| Crystal | Space group | Case | measured | Theory | Remark | Result |
|---|---|---|---|---|---|---|
| monoclinic IrPt3Ge4 | Pm | with the lattice vectors of IrPt3Si4 | - | PBEsol | - | mean nearest-neighbour (NN) spacing 2.434 Å; average distance from the Ge site to its 8 nearest neighbors 2.595 Å |
| Ag2CuAl | I-4m2 | - | - | r2SCAN+rVV10 | - | volume per atom 15 Å³ per atom |
| L12 CrPt3 | - | - | - | SevenNet-0 (machine-learned potential) | without LO-TO splitting | top zone-centre optical mode 136 1/cm |
| SnSiC2 | P63mc | - | - | PET-OMat-S (machine-learned potential) | - | ΔE_f 0.4 eV/atom |
| hexagonal MoSSe | P63mc | under biaxial strain of +2.25% in the (0001) plane | MoSSe (P3m1): optical gap = 1.78 eV (film, 1 layer, 0 K, photoluminescence of the neutral exciton) | GW (G₀W₀@PBE) | - | calculated band gap 0.9 eV |
| rhombohedral GaF3 | - | - | band gap = 9.6 eV (rhombohedral) | GW (G₀W₀@PBE) | - | calculated band gap 9.1 eV |
| FePtNi6 | P4/mmm | -3% biaxial strain in the (001) plane | - | PET-OMat-S (machine-learned potential) | - | strain energy 18.15 meV atom⁻¹; average in-plane stress (tensile positive) -8.983 GPa |
| Nb4P2O | P-6m2 | on the lattice of V4P2O | - | PBEsol | - | D(E) averaged from about 0.2 eV below to about 0.2 eV above E_F 0.630 states/eV per atom |
| WN | P63/mmc | - | WN (phase not stated): Young's modulus = 390 GPa (single crystal) | MACE-MPA-0 (machine-learned potential) | - | modulus of rigidity (Hill average) 233.2 GPa; polycrystalline Young's modulus (Hill) 607.7 GPa; E − E(WC-type) 38.51 meV atom⁻¹ |
| WMo3 | R-3m | -2.4% uniaxial strain along [1-100] | - | PBE | - | volume per atom 16 Å³ per atom |
| tetragonal BaTiO3 | - | ε_[100] = -2%, uniaxial | unstrained BaTiO3 (P4mm): volume = 12.86 Å³/atom (diffraction) | LDA | - | volume per atom 12 Å³ per atom |
| tetragonal CrFeCuIn | P4mm | - | - | PBE | not the ground state; doubtful: it includes the strain energy of another functional's geometry | ΔE_f 0.4 eV/atom |
| monoclinic ordered AlP0.25As0.75 | Cm | - | - | AM05 | doubtful: it includes the strain energy of another functional's geometry | ΔE_f -0.4 eV/atom |
| Cs2RbI3 | I4/mmm | +3% uniaxial strain along [001], other dimensions held | - | PBE | - | strain energy 2.830 meV atom⁻¹; applied uniaxial stress (σ > 0 for tension) 0.472 GPa |
| Sn4Se5S3 | Cm | -2% biaxial strain in the (010) plane | - | r2SCAN | - | calculated band gap 0.7 eV |
| orthorhombic ZrNiSi2 | Pmn21 | under biaxial strain of -0.8% in the (001) plane | - | LDA | - | calculated band gap 0.0 eV |